Simulation summary

Compound, Space group, System, Functional, Remark, Result, experiment
rock-salt ZrN, Fm-3m, "(001) surface, 4.6 Å film", DFT-r2SCAN, -, mean density of states in a window of roughly ±0.2 eV centred on E_F 0.486 states/eV per atom, -
Ge2N2O, Cmc21, "(010) surface, 5.8 Å film", PBE+D3, -, theoretical bandgap 1.60 eV, -
BaIr2P2, I4/mmm, "neutral Ir-on-P antisite, 25-atom cell, from the pure elements", DFT (LDA), doubtful: it includes the strain energy of another functional's geometry, energy of formation 1.80 eV, -
RuO₂, #205, -, PET-OMat-S (machine-learned potential), -, V/N 9.7 A^3/atom, RuO2 (P42/mnm): volume 10.46 Å³/atom (diffraction)
Zr3WTiC5, R3m, "neutral W-on-Zr antisite (site 2 of 3), 30-atom cell, from the pure elements", DFT-PBE, "doubtful: the cells may differ in a second way, such as a distortion that only some of them made, so their differences needn't come from the stated change", energy of formation 1.44 eV, -
In7AlN8, P-42m, "neutral N vacancy (next to 1 Al), 32-atom cell, from the pure elements", PBEsol+D3(BJ), doubtful: it includes the strain energy of another functional's geometry, energy of formation 2.41 eV, -
AlIn₂P₂Sb, #44, "(010) slab, 8.6 Å film", DFT-PBE, -, E_vac − E_VBM 4.62 eV, -
In4Ga2Al2Sb3As5, Amm2, -, PBE+D3(BJ), -, theoretical bandgap 0.00 eV, -
Ti₃WSi₄, #25, "Sc incorporated on the Ti sublattice (ScTi) (site 1 of 3), 1 in 12", DFT-r2SCAN, -, energy of substitution 0.51 eV, -
SnAlCu₆, #25, "neutral vacancy on the Al sublattice (VAl), 32-atom cell, from the pure elements", PET-OMAD-S (machine-learned potential), -, energy of formation 2.22 eV, -
Al₂PAs, #8, "(010) slab, 9.9 Å film", DFT-r2SCAN, -, electron affinity 4.56 eV, -
CaSrSi₄, #13, -, PBE+D3(BJ), doubtful, mean density of states in a window of roughly ±0.4 eV centred on E_F 0.285 states/eV per atom, -